Computed values

Task: estimate the SevenNet-l3i5 (machine-learned potential) result for KTaO₃ (space group R3̄, #148).
Answer: formation energy -2.66 eV/atom
When KTaO3 (perovskite, Pm-3m) is measured, the formation enthalpy is -1408 kJ/mol (powder, calorimetry).

Q: What does PBE+U give for Sr₆Gd₂W₃O₁₈ (space group R3̄m, #166)?
A: The formation energy is -3.04 eV/atom.

Task: estimate the DFT-PBEsol result for Ta2CoAl (space group Pmmm).
Answer: formation energy -0.13 eV/atom

Q: What does DFT-PBEsol give for VMnAl₂B₂ (space group Amm2, #38)?
A: The formation energy is -0.48 eV/atom.